* orthorhombic Rb$_2$Mn$_3$Te$_4$ [Ibam], compare: mixture: DFT-LDA volume in LDA 28.28 Å³ per atom, formation energy in LDA -0.358 eV per atom, largest moment on an atom in LDA 3.61 μB
* trigonal Mg$_2$In$_2$Se$_5$ [P-3m1], compare: mixture: DFT-LDA volume in LDA 24.51 Å³ per atom, formation energy in LDA -0.838 eV per atom
* HfZr5N6 [C2/m], compare: mixture: DFT-LDA volume in LDA 11.51 Å³ per atom, formation energy in LDA -2.139 eV per atom
* tetragonal Cr$_3$GaN [P-4m2], compare: elements: DFT-LDA volume in LDA 10.50 Å³ per atom, formation energy in LDA -0.441 eV per atom, largest moment on an atom in LDA 0.00 μB
* orthorhombic Pd$_5$Ga$_3$ [Pbam], compare: mixture: DFT-LDA volume in LDA 13.91 Å³ per atom, formation energy in LDA -0.670 eV per atom [experimental value: volume 14.35 Å³/atom (diffraction)]
* rhombohedral La$_2$C [R-3m], compare: elements: DFT-LDA volume in LDA 25.70 Å³ per atom, formation energy in LDA -0.099 eV per atom